| Compound | Symmetry | Case | measured | Functional | Remark | Result |
|---|---|---|---|---|---|---|
| sinoite (Si2N2O) | - | (010) face, 5.5 Å film | - | PBEsol | - | IP 6.40 eV |
| WCaBa2O6 | I4/m, tetragonal | neutral calcium vacancy (VCa), 40-atom cell, from the pure elements | - | r2SCAN | - | formation enthalpy 10.08 eV |
| monoclinic GaInO3 | C2/m, monoclinic | (100) face, 12.7 Å film | - | r2SCAN | - | EA 4.46 eV |
| Na6MnCl8 | Fm-3m | - | volume = 23.59 Å³/atom (diffraction) | PBEsol | - | mean atomic volume 23.1 Å3/atom |
| Cu | - | (001) film, about 7 Å thick, with Ru for the outermost Cu | - | r2SCAN | - | density of states N(E) averaged over approximately EF ± 0.2 eV 1.054 states/eV per atom |
| Hf2ZrC3 | Immm | (001) surface, 14.6 Å film | - | PBE | - | density of states N(E) averaged over approximately EF ± 0.2 eV 0.297 states/eV per atom |
| Ru2WNb2Ta | P4mm, tetragonal | substitutional bismuth impurity at the tantalum site (BiTa), 1 in 4 | - | PBEsol | - | density of states N(E) averaged over approximately EF ± 0.4 eV 0.832 states/eV per atom |
| PdK2O2 | Immm, orthorhombic | (010) face, 7.9 Å film | - | LDA | doubtful: it includes the strain energy of another functional's geometry | γ_surf 0.67 J/m² |
| Al4Ga4As3Sb5 | P1, triclinic | neutral arsenic-on-aluminum antisite defect (AsAl) (site 1 of 4), 32-atom cell | - | PBE | - | average outward relaxation of the first-neighbor shell around the defect 0.101 Å; largest displacement magnitude among host-lattice atoms 0.123 Å |
| Si2GeSn | P3m1 | P substituting for Ge, 1 in 9 | - | PBE | - | density of states N(E) averaged over approximately EF ± 0.4 eV 0.159 states/eV per atom |
| Li5Bi | R32 | (10-10) surface, 7.6 Å film | - | PBEsol | - | workfunction 2.49 eV |
| ordered Mg0.5Zn0.5O | R-3m, rhombohedral | neutral oxygen vacancy (VO), under -3% of biaxial strain in the (0001) plane ({111} on the underlying cubic axes), 28-atom cell, from the pure elements | - | RPBE | doubtful: it includes the strain energy of another functional's geometry | formation enthalpy 4.41 eV |
| Li2BiSbO6 | R3 | - | - | PBE | - | me* 0.46 m0 |
| YLaGeI2 | R3m, rhombohedral | - | - | SevenNet-0+D3(BJ) (machine-learned potential) | - | mean atomic volume 35.1 Å3/atom |
| BeGeAs2 | R3m, rhombohedral | substitutional bismuth impurity at the germanium site (BiGe), 1 in 7 | - | PET-MAD-S 1.6 (machine-learned potential) | - | ΔE_sub 1.47 eV |
| AgAuMg6 | P4/mmm, tetragonal | - | - | r2SCAN | - | density of states N(E) averaged over approximately EF ± 0.4 eV 0.314 states/eV per atom |
| SbNbTe4 | Pmn21, orthorhombic | 2D sheet, 2 layers | - | PBE+D3(BJ) | - | mean nearest-neighbour (NN) spacing 2.874 Å; separation of the outermost nuclei along the surface normal 12.04 Å; mean interlayer distance 7.260 Å |
| Ga3Y | P63/mmc, hexagonal | neutral yttrium vacancy (VY), 24-atom cell, Ga-rich | - | MACE-MPA-0 (machine-learned potential) | - | formation enthalpy 0.51 eV |
| ordered PbS0.5Se0.5 | P4/mmm, tetragonal | - | - | PBEsol | - | mean atomic volume 27.1 Å3/atom |
| CuBi | P63/mmc, hexagonal | (11-20) face, 4.4 Å film | - | PBE | - | workfunction 4.03 eV |
| Mn2As | - | slab model of the (100) surface, about 7 Å thick, with Cu for the outermost Mn | - | PBEsol | - | mean nearest-neighbour (NN) spacing 2.405 Å; separation of the outermost nuclei along the surface normal 5.573 Å; minimum distance d_min from a substitution site to any atom in the rest of the slab 2.438 Å |
| L10 GaMn | P4/mmm, tetragonal | neutral manganese vacancy (VMn), 32-atom cell, Ga-rich | - | PBEsol | - | formation enthalpy 0.54 eV |
| BiSbSTe2 | R3m, rhombohedral | - | - | PET-OMAD-S+D3(BJ) (machine-learned potential) | - | Voigt–Reuss–Hill shear modulus 23.70 GPa; Hill-averaged Young's modulus 61.27 GPa; elastic modulus C11 85.67 GPa; elastic modulus C12 29.46 GPa; elastic modulus C13 38.00 GPa; elastic modulus C33 63.17 GPa |
| MgPbSeTe | R3m, rhombohedral | - | - | PET-MAD-S 1.6 (machine-learned potential) | - | mean atomic volume 27.8 Å3/atom |